[DFT-LDA] chromium manganese phosphide CrMnP2 in #58 (remark: doubtful: it includes the strain energy of another functional's geometry): ΔEf = -0.6 eV atom⁻¹
[DFT (PBEsol)] Ta2Rh intermetallic in #140: volume per atom = 17 A^3/atom
[rigid-ion Morse (force field)] barium strontium zirconium oxide BaSrZr2O6 in #65: ΔE (vs. Fm-3m phase) = -1.47 meV per atom
[optB86b-vdW] MgPb2S2Se in #44, (100)-plane biaxial strain: +1%: effective mass of electrons = 0.24 m₀
[DFT (PBEsol)] Hg4STe3 in #25: lowest zone-center optical phonon frequency (negative if imaginary) = 16.72 cm⁻¹
[MEAM (force field)] MnFe2Ni3 in P2/m, -2.25% biaxial strain in the (001) plane: volume per atom = 11 A^3/atom
[MACE-MPA-0 (machine-learned potential)] tetragonal PbTiO3 in #99, uniaxial strain ε = +1.5% along [110]: strain-induced change in total energy = 1.762 meV per atom, uniaxial stress (tension positive) = 2.614 GPa
[PET-OMAD-S+D3(BJ) (machine-learned potential)] tetragonal Zn3P2, (100)-plane biaxial strain: +1%: volume per atom = 17 A^3/atom [observed: unstrained Zn3P2 (P42/nmc): volume = 18.59 Å³/atom (diffraction)]
[revPBE] Fe7Co6Ni intermetallic in #10, (001)-plane biaxial strain: +0.5%: magnetic moment per atom = 2.2 μB per atom
[PET-OMat-S (machine-learned potential)] hafnium titanium tungsten silicide HfTiW2Si4 in #6: Voigt–Reuss–Hill shear modulus = 90.11 GPa, modulus of elasticity (Hill average) = 232.7 GPa, Poisson's ratio (Voigt–Reuss–Hill average) = 0.291, vL (polycrystal) = 5.600 km/s, isotropic aggregate VS = 3.041 km/s, Debye temperature from elastic constants = 409.1 K
[PET-OMat-S (machine-learned potential)] gallium nitride GaN in #187, under an applied pressure of 10 GPa: volume per atom = 10 A^3/atom [observed: GaN (P63mc) at ambient pressure: volume = 11.52 Å³/atom (diffraction)]
[r2SCAN meta-GGA] Ag6CrO5 in Cmcm: magnetic moment per atom = 0.2 μB per atom
[DFT (PBE)] Sr2HfNbO6 in P4/mmm (remark: doubtful: it includes the strain energy of another functional's geometry): ΔEf = -3.1 eV atom⁻¹
[DFT (PBEsol)] molybdenum chromium silicide MoCrSi2 in #4, +1.6% biaxial strain in (100), no Poisson relaxation: near-Fermi-level density of states (DOS, window half-width ≈ 0.2 eV) = 0.936 states/eV per atom, strain-induced change in total energy = 10.71 meV per atom, mean in-plane normal stress in the tension-positive convention = 7.858 GPa
[PBE0@PBE] cesium potassium magnesium sulfide CsKMgS2 in #115: computed smallest direct gap = 4.102 eV
[SevenNet-0+D3(BJ) (machine-learned potential)] cubic perovskite PbGeO3, under uniaxial strain of +2% in the [001] direction, other dimensions fixed: strain-induced change in total energy = 3.345 meV per atom, uniaxial stress (tension positive) = 4.481 GPa
[PBE+U] Pb2FeSi2O7 in #113: magnetic moment per atom = 0.0 μB per atom
[DFT (PBE)] SnSi6C7 in #160: cell parameter a = 3.165 angstrom, unit-cell edge length c = 54.62 angstrom, mass density = 3.902 g cm⁻³, average nearest-neighbor distance = 1.905 angstrom, d_min(Si–first shell) = 1.849 angstrom, distance from Si to its farthest first-shell neighbor = 1.932 angstrom
[DFT (PBEsol)] Fe6CoPdNi2 intermetallic in #99: magnetic moment per atom = 1.9 μB per atom
[PET-MAD-S 1.6 (machine-learned potential)] PbZnSe2 in R-3m, at 1 GPa: volume per atom = 23 A^3/atom
[PET-OMAD-S (machine-learned potential)] orthorhombic TiNiSi in Pnma, +1% biaxial strain in the (001) plane: volume per atom = 13 A^3/atom [observed: unstrained TiNiSi (Pnma): volume = 13.19 Å³/atom (diffraction)]
[SevenNet-0 (machine-learned potential)] Ba3V2O7 in I4/mmm: Voigt–Reuss–Hill shear modulus = 46.46 GPa, modulus of elasticity (Hill average) = 118.9 GPa, elastic tensor component C11 = 146.6 GPa, elastic tensor component C12 = 60.79 GPa, elastic tensor component C13 = 58.80 GPa, elastic tensor component C33 = 160.7 GPa
[DFT-LDA] hafnium zirconium tin oxide HfZrSn2O8 in #3: computed electronic band gap = 2.9 eV
[r2SCAN meta-GGA] Hf2Nb2N3 in R3m: near-Fermi-level density of states (DOS, window half-width ≈ 0.2 eV) = 0.444 states/eV per atom